Simulation summary

Ba2Au4AgSi3 (C222, No. 21), substitutional Zn impurity at the Si site (Zn_{Si}) (5-fold site), 1/9 substitution by r²SCAN -> lattice constant a 6.572 Å, lattice constant b 6.541 Å, lattice constant c 10.31 Å, mean distance from the doped site to its 5 nearest neighbours 2.783 Å, change in volume per atom 0.857 %
Ba2Sr4MgIn (P4mm, No. 99) by r²SCAN -> lattice constant a 4.232 Å, lattice constant c 10.74 Å, density 3.298 g/cm³, mean distance to the nearest neighbour 3.750 Å, mean distance from Mg to its 8 nearest neighbours 3.621 Å, mean distance from In to its 8 nearest neighbours 3.622 Å
ScNiCu (I4mm) by r²SCAN -> lattice constant a 3.200 Å, lattice constant c 8.351 Å, density 6.492 g/cm³, mean distance to the nearest neighbour 2.608 Å, shortest distance between two atoms 2.585 Å
Sc3Zn2In (P4/mmm) by r²SCAN -> lattice constant a 3.334 Å, lattice constant c 10.65 Å
Hf3Pt4Si4 (C2/m, No. 12), substitutional Ni impurity at the Si site (Ni_{Si}) (next to 3 Hf and 6 Pt), 1/12 substitution by r²SCAN -> lattice constant a 7.914 Å, lattice constant b 12.96 Å, lattice constant c 3.978 Å, mean distance from the doped site to its 9 nearest neighbours 2.590 Å, change in volume per atom 0.195 %
B1 cadmium sulphide by r²SCAN -> lattice constant a 16.36 Å [experiment: a = 5.464 Å (powder)]
Cu2CdGeTe4 (I-42m, No. 121), substitutional Mo impurity at the Cd site (Mo_{Cd}), 1/5 substitution by r²SCAN -> lattice constant a 6.148 Å, lattice constant c 12.08 Å, mean distance from the doped site to its 4 nearest neighbours 2.629 Å, change in volume per atom -0.336 %
TiPt2Cu (I4/mmm, No. 139), substitutional Ta impurity at the Ti site (Ta_{Ti}), 12.5% Ta substitution by r²SCAN -> lattice constant a 3.924 Å, lattice constant c 7.451 Å, mean distance from the doped site to its 12 nearest neighbours 2.737 Å, change in volume per atom 0.524 %
LaPt2Zn3 (P6/mmm), Ag substituting for Zn, 1 in 18 by r²SCAN -> lattice constant a 5.460 Å, lattice constant c 4.229 Å, mean distance from the doped site to its 8 nearest neighbours 2.756 Å, change in volume per atom 0.580 %
RuCoNiAl, (100) film, about 7 Å thick by PBEsol -> lattice constant a 3.612 Å, lattice constant b 7.319 Å, mean distance to the nearest neighbour 2.470 Å, height between the outermost atoms 5.488 Å
wurtzite-stannite copper cadmium germanium sulfide, substitutional Hg impurity at the Cd site (Hg_{Cd}), 1/4 substitution by r²SCAN -> lattice constant a 7.700 Å, lattice constant b 6.538 Å, lattice constant c 6.299 Å, mean distance from the doped site to its 4 nearest neighbours 2.571 Å, change in volume per atom 0.141 %
NbVMnSe4 (P1, No. 1), substitutional Te impurity at the Se site (Te_{Se}) (next to 1 Mn, 1 Nb and 2 V), 1/16 substitution by PBEsol -> lattice constant a 6.811 Å, lattice constant b 6.951 Å, lattice constant c 7.087 Å, mean distance from the doped site to its 4 nearest neighbours 2.655 Å, change in volume per atom 1.542 %
Ga3Al5P4As4 (R3m, No. 160) by r²SCAN -> lattice constant a 3.940 Å, lattice constant c 77.21 Å
K2Mg3SiP4 (C2, No. 5), substitutional Ag impurity at the Mg site (Ag_{Mg}) (site 1 of 3), 1/9 substitution by r²SCAN -> lattice constant a 5.825 Å, lattice constant b 13.88 Å, lattice constant c 5.978 Å, mean distance from the doped site to its 4 nearest neighbours 2.559 Å, change in volume per atom -0.404 %
Cd3ZnS3Te (P3m1, No. 156), substitutional Au impurity at the Zn site (Au_{Zn}), 1/4 substitution by r²SCAN -> lattice constant a 4.196 Å, lattice constant c 13.91 Å, mean distance from the doped site to its 4 nearest neighbours 2.753 Å, change in volume per atom 0.621 %
strontium hexaboride (Pm-3m, No. 221), substitutional Na impurity at the Sr site (Na_{Sr}), 1/8 substitution by r²SCAN -> lattice constant a 4.185 Å, mean distance from the doped site to its 24 nearest neighbours 3.072 Å, change in volume per atom -0.354 %